Task: estimate the GFN1-xTB (tight binding) result for MoWS3Se [No. 156] (under uniaxial strain of +2.4% in the [0001] direction) (remark: doubtful: it relaxed to a cell whose proportions differ from the given one's by over 8%).
Answer: lowest optical phonon frequency at Γ (imaginary shown as negative) 18.68 cm⁻¹

Q: What does mBEEF give for ZrMo2N3 [P4/nmm]?
A: The ΔHf is -0.67 eV/atom.

Q: What does DFT-r2SCAN give for InAgTe2 [No. 160]?
A: The volume is 34.3 A^3/atom.
In experiments on InAgTe2 (I-42d), the volume is 33.02 Å³/atom (diffraction).

Q: What does DFT-HSE06 give for InCa2NaBr6 [No. 146]?
A: The isotropic shear modulus μ (Hill approximation) is 7.89 GPa, the aggregate Young's modulus Y (VRH) is 21.02 GPa, the second-order elastic constant C11 is 31.59 GPa, the second-order elastic constant C12 is 17.34 GPa, the second-order elastic constant C13 is 15.84 GPa and the second-order elastic constant C33 is 27.07 GPa.

Q: What does DFT-PBEsol give for CdBeGe2As4 [No. 82]?
A: The ΔHf is -0.07 eV/atom.

Q: What does DFT-PBEsol give for Ga5AlPN5 [P3m1]?
A: The second-order elastic constant C33 is 305.6 GPa, the second-order elastic constant C44 is 71.70 GPa, the VRH Poisson's ratio is 0.283, the empirically estimated Vickers hardness is 12.15 GPa, the polycrystalline longitudinal sound velocity is 7.083 km/s and the speed of sound (shear waves, polycrystal) is 3.897 km/s.

Q: What does DFT-PBEsol give for TaW2MoN4 [Pmm2]?
A: The volume is 10.2 A^3/atom.

Task: estimate the DFT-r2SCAN result for PbMn3 [No. 63] (remark: doubtful).
Answer: ΔHf 0.14 eV/atom